auerbakhite (Tl2MnAs2S5): theory against experiment

Volume: calculated: r2SCAN meta-GGA 25.09 Å³/atom | experiment: 24.42 Å³/atom (293 K, diffraction); 24.29 Å³/atom (diffraction)